Crystal & Symmetry & Case & lab value & Functional & Remark & Result \\
\hline
TiTaAlC & P-3m1 & neutral C vacancy (V_C) (next to 6 Ti), 32-atom cell & - & DFT (PBEsol) & - & average displacement of first-nearest-neighbor atoms away from the defect site 0.069 Å; max. displacement of host atoms 0.069 Å \\
TaNb2N3 & P-6m2 & neutral N interstitial (N_i), 24-atom cell, from the pure elements & - & PET-OMAD-S (machine-learned potential) & - & E_f 3.92 eV \\
TaAs2 & C2/m & - & - & DFT (PBEsol) & - & minimum interatomic distance 2.442 Å \\
Ga3AlAs4 & P3m1 & neutral As vacancy (site 4 of 4), 32-atom cell & - & r2SCAN meta-GGA & doubtful: the moment doesn't fit the electron count, so bands are partly filled on this k-mesh & calculated E_LUMO − E_HOMO 0.000 eV \\
In5Sb4Bi & Imm2 & - & - & SevenNet-0 (machine-learned potential) & - & bulk modulus B0 36 GPa \\
La3Ac & Pm-3m & - & - & r2SCAN meta-GGA & - & density of states within about 0.4 eV of the Fermi energy 1.622 states/eV per atom; mixing enthalpy (reference states: Ac and La, both in space group Fm-3m) 4.954 meV/atom \\
Li4CaMgSi2 & R3m & neutral Mg vacancy (V_Mg), 32-atom cell, from the pure elements & - & DFT (PBEsol) & - & E_f 0.22 eV \\
MoAlB MAB phase & Cmcm & - & - & DFT (PBEsol) & - & density of states within about 0.4 eV of the Fermi energy 0.232 states/eV per atom \\
cuprous aluminum tetrachloride (CuAlCl4) & P-42c & Hg-on-Al substitution (Hg_Al), 1 in 4 & - & DFT-LDA & - & net spin magnetic moment per cell 1 μ_B; largest local magnetic moment (spin contribution) 0.179 μ_B \\
HfZrNbN3 & P3m1 & (11-20) surface plane, 9.5 Å film & - & DFT (PBEsol) & - & E_vac − EF 3.21 eV \\
MgZr3 & - & (111)-oriented film, about 10 Å thick, with Ti for the outermost Mg & - & DFT (PBEsol) & - & magnetic moment 0.05 μB per atom \\
orthorhombic magnesium germanium nitride & Pna21 & (100) surface plane, 8.2 Å film & MgGeN2 (Pna21): band gap = 4.28 eV (film, optical transmittance) & WC & - & calculated minimum vertical band gap 1.474 eV \\
hcp Pb & P63/mmc & (0001) surface, 8.7 Å film & Pb (Fm-3m): mean surface energy = 0.56 J/m² (generally measured just below the melting point) & EAM (force field) & - & γ_surf 0.35 J/m2 \\
zinc-blende Sn0.5Ge0.5 & - & - & - & r2SCAN meta-GGA & - & density of states within about 0.4 eV of the Fermi energy 0.032 states/eV per atom \\
WP & - & (100) film, about 9 Å thick, with Sb for the outermost P & - & r2SCAN meta-GGA & - & density of states within about 0.2 eV of the Fermi energy 0.561 states/eV per atom \\
diamond cubic silicon & - & (111) surface plane, 9.4 Å film, hydrogen-capped & bulk Si (Fd-3m): band gap = 1.17 eV (indirect) & HSE06@PBE & - & calculated band-gap energy 1.72 eV \\
D019 trititanium aluminide & - & Hf-on-Ti substitution (Hf_Ti), 1 in 18 & - & DFT (PBEsol) & - & calculated E_LUMO − E_HOMO 0.000 eV \\
Zr4TaNbW2C8 & P-1 & - & - & DFT-LDA & doubtful: it includes the strain energy of another functional's geometry & E_form -0.69 eV atom⁻¹ \\
ZrTiSe3Te & Pm & - & - & optB86b-vdW & - & density of states within about 0.2 eV of the Fermi energy 0.297 states/eV per atom \\
cesium iodide (CsI) & - & (110)-oriented film, about 11 Å thick, with Tl for the outermost Cs & - & DFT (PBE) & - & average nearest-neighbor distance 3.557 Å; thickness between the outermost atoms 7.625 Å; nearest-neighbour distance from a substitution site to the rest of the slab 3.437 Å \\
ordered In0.4Al0.6As & R3m & (11-20) surface plane, 8.3 Å film & - & r2SCAN meta-GGA & - & calculated band-gap energy 1.41 eV \\
Sn5Si7 & P1 & neutral Si vacancy (V_Si) (site 1 of 7), 24-atom cell, Sn-rich & - & DFT-LDA & doubtful: it includes the strain energy of another functional's geometry & E_f 1.03 eV \\
Rb2Bi3 & Fmmm & neutral Rb vacancy (V_Rb) (8-fold site), 30-atom cell, Bi-rich & - & SevenNet-l3i5 (machine-learned potential) & doubtful: it relaxed to a cell whose proportions differ from the given one's by over 8% & E_f 0.36 eV \\
Y2ScInN4 & P4mm & (110) surface plane, 11.9 Å film & - & DFT (PBEsol) & - & γ_surf 0.98 J/m2 \\
InAl2P3 & I-4m2 & (100) surface plane, 4.0 Å film & - & PET-OMat-S+D3(BJ) (machine-learned potential) & - & γ_surf 0.86 J/m2 \\
HfWO4 & Cmmm & (010) surface plane, 13.9 Å film & - & DFT (PBE) & doubtful: it includes the strain energy of another functional's geometry & γ_surf 0.82 J/m2 \\
LuOF & R-3m & (0001) surface, 12.4 Å film & - & PBEsol+D3(BJ) & - & calculated band-gap energy 4.64 eV \\
Pb3SnO4 & P4mm & Cu-on-Sn substitution (Cu_Sn), 1 in 4 & - & LDA+U & - & net spin magnetic moment per cell 1 μ_B; largest local magnetic moment (spin contribution) 0.591 μ_B \\
BaSrMoO4 & I4mm & - & - & DFT (PBEsol) & - & V/N 14.9 Å³ per atom \\
B2 cobalt aluminide & Pm-3m & (110) surface plane, 12.1 Å film & - & DFT (PBE) & - & E_vac − EF 4.85 eV \\
CdHgSe2 & P3m1 & (11-20) surface, 8.7 Å film & - & DFT (PBEsol) & - & VBM depth below vacuum 5.60 eV \\
ordered Ge0.25Si0.75O2 & Cmmm & neutral O vacancy (V_O) (site 1 of 3), 24-atom cell, from the pure elements & - & r2SCAN meta-GGA & - & E_f 5.77 eV \\